DFT results

We ran r2SCAN on La3FeAl2O9 (P4/mmm, #123) and found that its near-Fermi-level density of states (DOS, window half-width ≈ 0.4 eV) is 0.169 states/eV per atom and its spin polarization near EF is -55.17 %.
We ran optB88-vdW on TaMo3S8 (P-6m2, #187) and found that its near-Fermi-level density of states (DOS, window half-width ≈ 0.4 eV) is 0.177 states/eV per atom.
We ran LDA on ZnCdCuO3 (P4mm, #99) and found that its near-Fermi-level density of states (DOS, window half-width ≈ 0.4 eV) is 0.316 states/eV per atom and its max. atomic spin moment ms is 0.000 μB.
When Ge4TeS3Se4 (P3m1, #156) is calculated with SCAN, the near-Fermi-level density of states (DOS, window half-width ≈ 0.4 eV) is 0.242 states/eV per atom.
When TaNbC2 (P-6, #174) (+2.4% biaxial strain in the (0001) plane, other dimensions held) is calculated with vdW-DF-cx, the near-Fermi-level density of states (DOS, window half-width ≈ 0.4 eV) is 0.546 states/eV per atom.
We ran vdW-DF-C09 on Ta5Ti2C6Si (R3m) and found that its near-Fermi-level density of states (DOS, window half-width ≈ 0.4 eV) is 0.404 states/eV per atom.
We ran PBE on ScFeGe (P-62m, #189) (spins alternating (0001) planes) and found that its near-Fermi-level density of states (DOS, window half-width ≈ 0.4 eV) is 0.814 states/eV per atom, its max. atomic spin moment ms is 2.116 μB and its total energy with respect to the ferromagnetically initialised solution is -25.88 meV per Fe atom. Experiment gives ScFeGe (hexagonal Fe2P-type, P-62m) an ordered moment of 0.53 μB (single crystal, for Fe, 4 K, single-crystal neutron diffraction).
When Fe6CoPd5 (P4/mmm, #123) is calculated with PBE, the near-Fermi-level density of states (DOS, window half-width ≈ 0.4 eV) is 0.751 states/eV per atom, the spin polarization near EF is -63.83 % and the max. atomic spin moment ms is 2.965 μB.
We ran LDA on NbW3S7Se (Pm) (+1% biaxial strain in the (001) plane) (remark: doubtful: the average over energy may be far from the value at the Fermi level itself, and can even change the other way) and found that its near-Fermi-level density of states (DOS, window half-width ≈ 0.4 eV) is 0.231 states/eV per atom.
When Ge3Si5C4 (P3m1) (at 1.5 GPa) is calculated with GFN1-xTB (tight binding), the near-Fermi-level density of states (DOS, window half-width ≈ 0.4 eV) is 0.278 states/eV per atom.
We ran PBEsol on CPb3 (Pm, #6) (-3.6% uniaxial strain along [100]) and found that its near-Fermi-level density of states (DOS, window half-width ≈ 0.4 eV) is 0.381 states/eV per atom, its strain energy is 2.418 meV/atom and its stress along the uniaxial loading direction (positive for tension) is -0.657 GPa.
When Pt7NiGeSi7 (Pm, #6) (+2.4% uniaxial strain along [010]) is calculated with PBE, the near-Fermi-level density of states (DOS, window half-width ≈ 0.4 eV) is 0.275 states/eV per atom, the strain energy is 3.570 meV/atom and the stress along the uniaxial loading direction (positive for tension) is 3.232 GPa.
We ran PBE on HfZrCN (Pm, #6) (-1% uniaxial strain along [010]) and found that its near-Fermi-level density of states (DOS, window half-width ≈ 0.4 eV) is 0.235 states/eV per atom.
When In6PAs2Sb3 (Cm, #8) (+0.5% biaxial strain in the (100) plane) is calculated with r2SCAN+rVV10, the near-Fermi-level density of states (DOS, window half-width ≈ 0.4 eV) is 0.401 states/eV per atom.
When V2W2SSe7 (P3m1, #156) is calculated with PBE+D3(BJ), the near-Fermi-level density of states (DOS, window half-width ≈ 0.4 eV) is 0.276 states/eV per atom, the spin polarization near EF is -17.14 % and the max. atomic spin moment ms is 0.764 μB.
We ran r2SCAN on TaNb2W3 (C2/m, #12) and found that its near-Fermi-level density of states (DOS, window half-width ≈ 0.4 eV) is 0.685 states/eV per atom and its energy per atom referenced to the Amm2 atomic arrangement is 0.429 meV/atom.
We ran PBEsol on HfZrSi2 (P2_1/c, #14) (-3% uniaxial strain along [001]) and found that its near-Fermi-level density of states (DOS, window half-width ≈ 0.4 eV) is 0.295 states/eV per atom, its strain energy is 11.35 meV/atom and its stress along the uniaxial loading direction (positive for tension) is -7.215 GPa.
When CuCo5Se8 (F-43m, #216) is calculated with PBE, the near-Fermi-level density of states (DOS, window half-width ≈ 0.4 eV) is 0.555 states/eV per atom.
When Ga3B3N5As (P3m1, #156) is calculated with revPBE (remark: doubtful), the near-Fermi-level density of states (DOS, window half-width ≈ 0.4 eV) is 0.108 states/eV per atom.
When YSc2N3 (C2/m, #12) (+1.5% uniaxial strain along [010]) is calculated with LDA, the near-Fermi-level density of states (DOS, window half-width ≈ 0.4 eV) is 0.045 states/eV per atom, the strain energy is 2.870 meV/atom and the stress along the uniaxial loading direction (positive for tension) is 5.264 GPa.
When Pt4B3 (C2/c, #15) (on the lattice of Ni4B3) is calculated with WC, the near-Fermi-level density of states (DOS, window half-width ≈ 0.4 eV) is 0.213 states/eV per atom.
When InGaNAs (Pm) (+0.5% biaxial strain in the (001) plane) is calculated with PBE, the near-Fermi-level density of states (DOS, window half-width ≈ 0.4 eV) is 0.113 states/eV per atom, the strain energy is 0.410 meV/atom and the ⟨σ∥⟩ (tension positive) is 0.742 GPa.
When VNbO4 (I-4m2, #119) (no spin) is calculated with PBEsol, the near-Fermi-level density of states (DOS, window half-width ≈ 0.4 eV) is 0.459 states/eV per atom.
When NbZr3O8 (Pmmm, #47) is calculated with vdW-DF-cx (remark: doubtful), the near-Fermi-level density of states (DOS, window half-width ≈ 0.4 eV) is 0.328 states/eV per atom.